Crystal, Space group, System, experimental value, Functional, Remark, Result
Ba3CaFe2O9, "P-3m1, #164", -, -, PBEsol+SOC, -, largest on-site spin moment 2.195 μ_B; highest atom-resolved orbital moment mL in absolute value 0.002 μ_B
Ga3AlSb2As2, "Fmm2, #42", -, -, HSE06, -, frequency of the lowest Γ-point optical mode (negative values denote imaginary frequencies) 71.33 cm-1
LaCu3, R-3m, on the lattice of SrCu3, -, r2SCAN+SOC, -, mean density of states in a window of roughly ±0.2 eV centred on EF 0.681 states/eV per atom; average band velocity magnitude at EF 4.297 10⁵ m/s
SrAuIn, "P-1, #2", -, -, HSE06, -, calculated bandgap energy 0.0 eV
HfW2Si2C5, "R3m, #160", -, -, PET-OMat-S (machine-learned potential), -, bulk modulus B0 194 GPa
AlSb, F-43m, "+1.5% biaxial strain in the (110) plane, other dimensions held", "unstrained AlSb (zincblende, F-43m): electronic permittivity = 10.24 (from refractive index), refractive index = 3.4 (300 K)", PBEsol, doubtful, "orientationally averaged electronic relative permittivity εr,∞ 12.39; zero-frequency electronic refractive index (directional average) 3.520"
Ge5Si2C, "P3m1, #156", [11-20] axis strained uniaxially by -0.75%, -, PBEsol, without LO-TO splitting, highest phonon wavenumber at q = 0 (without LO–TO splitting) 729 cm-1
Ag2ZrF6, "P-31m, #162", -, -, HSE06, -, formation enthalpy -2.7 eV/atom
Na2AsH, "I4mm, #107", -, -, PBEsol, -, CBM effective mass 0.15 m_0
CeCuGe, "P63/mmc, #194", (0001) plane strained biaxially by -0.8%, "unstrained CeCuGe (P63/mmc): ordered moment = 1.11 μB (for Ce, 1.5 K, neutron powder diffraction)", AM05, -, mean density of states in a window of roughly ±0.2 eV centred on EF 2.638 states/eV per atom; spin polarisation near the Fermi level 74.04 %; largest on-site spin moment 0.682 μ_B; E_strained − E_unstrained 0.838 meV per atom; mean biaxial stress (tension positive) -0.859 GPa
Ti4WCu3, P4/mmm, -, -, PBEsol+DMFT, -, calculated bandgap energy 0.0 eV
AlZrSiN, "P63mc, #186", -, -, MS2, -, mean density of states in a window of roughly ±0.2 eV centred on EF 0.566 states/eV per atom